Calculated properties

Compound & Space group & Case & Method & Result & experimental value \\
\hline
cubic In₂MgLi & No. 216 & - & PBEsol & density of electronic states g(E) within roughly 0.2 eV on either side of the Fermi level 0.491 states/eV per atom; average band velocity magnitude at EF 9.336 10⁵ m/s & - \\
infinite-layer CoCaO₂ & No. 123 & - & SevenNet-l3i5 (machine-learned potential) & V/N 12 Å³/atom & - \\
rhombohedral InVO₃ & No. 161 & - & PBE & density 6.162 g/cm3; average nearest-neighbour interatomic distance 2.032 Å; cell length a 5.346 Å; lattice parameter c 13.97 Å; average of the 6 shortest interatomic distances from the V site 2.039 Å & - \\
rhombohedral manganese(III) oxide & No. 167 & magnetic ordering: ferromagnetic & revPBE+U & max. atomic spin moment ms 3.697 μB & Mn2O3 (Pbca): ordered moment 3.1 μB (for Mn, 2 K, neutron powder diffraction) \\